Crystal  Space group  Method  Volume [Å³/atom]  experiment
Zr5Fe4Co  P4/mmm  r2SCAN  16.2  -
Cs2AuICl6  I4/mmm  r2SCAN+rVV10  32.4  -
HfTaCo  Ima2  r2SCAN  16.3  -
K3CoH6  Pnma  r2SCAN  15.0  -
Na2Sc2TiSe6  C2/m  r2SCAN  24.1  -
Zr6Co2Ir  Immm  r2SCAN  19.0  -
CuPdSe2  Pmna  r2SCAN  21.4  -
CsScGeS3  P21/m  r2SCAN+rVV10  26.8  -
PtAuGa  Imm2  r2SCAN  17.3  -
Mn3InI8  R-3m  r2SCAN+U+rVV10  35.1  -
MgPd7Se2  I4/mmm  r2SCAN  16.6  -
Sr2CaPt9  R-3m  r2SCAN  19.0  -
Y2Ir9B6  P6/mmm  r2SCAN  13.8  -
ordered Pd3Ga0.75Al0.25  P4/mmm  r2SCAN  14.6  -
YbFeF6  R-3  r2SCAN+U  15.4  -
VOF3 (vanadium(V) oxyfluoride)  Pm  r2SCAN+rVV10  12.0  VOF3 (P21/c): volume = 13.02 Å³/atom (183 K, diffraction)
ScAl2Ge  I4/mmm  r2SCAN  17.3  -
MgCu6Ge2  P4/mmm  r2SCAN  14.1  -
YPd4Zn2Al  R-3m  r2SCAN  16.0  -
Sr3Pd6Ga2  Im-3m  r2SCAN  20.9  -
La2Mg6Ag3  P-62m  r2SCAN  25.0  -
KLi2Br3  Immm  r2SCAN+rVV10  25.7  -
AgIn  Pmmn  r2SCAN  20.6  -
La8Sb3Te4S  R-3m  r2SCAN+rVV10  33.1  -